First-principles data

crystal, symmetry, method, result, experiment
Ti12In3Al, P4/mmm, r2SCAN meta-GGA, shortest Ti–Al distance 2.86 Å; shortest Ti–Ti distance 2.86 Å; shortest Ti–In distance 2.97 Å, -
CsUO3Br, No. 11, r2SCAN+rVV10, energy above the convex hull 0.0 meV/atom; cohesive energy 5.66 eV/atom; crystal density 5.89 g/cm^3; formation energy E_f calculated with spin–orbit coupling (SOC) -2.878 eV/atom, -
CH3Cl, No. 36, r2SCAN+rVV10, electron occupation of the 2p subshell per carbon atom 3.3; occupied C 2p band centre relative to the VBM -4.06 eV; electron occupation of the 1s subshell per hydrogen atom 0.7; occupied H 1s band centre relative to the VBM -5.16 eV; electron occupation of the 3p subshell per chlorine atom 5.2; occupied Cl 3p band centre relative to the VBM -1.46 eV, -
NaYNiWO6, No. 4, r2SCAN+U, electron occupation of the 4d subshell per yttrium atom 1.1; occupied Y 4d band centre relative to the VBM -2.97 eV; electron occupation of the 3d subshell per nickel atom 8.2; occupied Ni 3d band centre relative to the VBM -2.40 eV; electron occupation of the 5d subshell per tungsten atom 3.0; occupied W 5d band centre relative to the VBM -4.48 eV, -
MoN, No. 194, r2SCAN meta-GGA, Bader volume averaged over Mo sites 11.0 Å³; Bader volume averaged over N sites 9.0 Å³, -
LiCoPO4, C2/c, r2SCAN+U, net magnetization 0.00 μ_B/atom, "LiCoPO4 (olivine, orthorhombic, Pnma): saturation moment per atom = 0.5143 μB (along b, pulsed-field magnetization)"
LaNiPdAl, No. 164, r2SCAN meta-GGA, unscreened Drude plasma energy 4.37 eV; lowest principal unscreened plasma frequency 3.26 eV; lowest plasmon energy 12.12 eV; −ε′/ε″ (633 nm) 0.06; fraction of incident sunlight absorbed by an opaque specimen 40 %; daylight transmission at 10 nm thickness 33 %, -
Sr3Pd2Au, No. 65, r2SCAN meta-GGA, "bare plasma frequency ωpl 4.36 eV; Fermi-surface rms average of vF 7.28 ×10⁵ m/s; interconnect figure of merit ρλ 20.5 ×10⁻¹⁶ Ω m²; ħω_p,min 4.16 eV; ħω_p (max) 4.46 eV; ρλ product along the best axis 17.8 ×10⁻¹⁶ Ω m²", -
Ti2V2C3, No. 12, r2SCAN meta-GGA, imaginary part of the dielectric constant due to interband transitions at 3 eV 13; imaginary part of the dielectric constant due to interband transitions at 5 eV 12, -
AmPdH3, No. 221, r2SCAN meta-GGA, local magnetic moment on Am 6.30 μ_B, -
KTlIrF6, No. 163, r2SCAN shifted to the HSE06 gap, n(0) 1.64; clamped-ion dielectric permittivity ε(∞) 2.70; refractive index at a wavelength of 589 nm 1.81; Δn (long-wavelength limit) 0.044; double refraction for 589 nm light 0.203; photon energy at which the direct absorption coefficient reaches 1 μm⁻¹ 2.10 eV, -
Pb4SeBr6, No. 44, HSE06 hybrid DFT, calculated energy band gap 2.73 eV, optical gap = 1.6 eV (reflection spectra)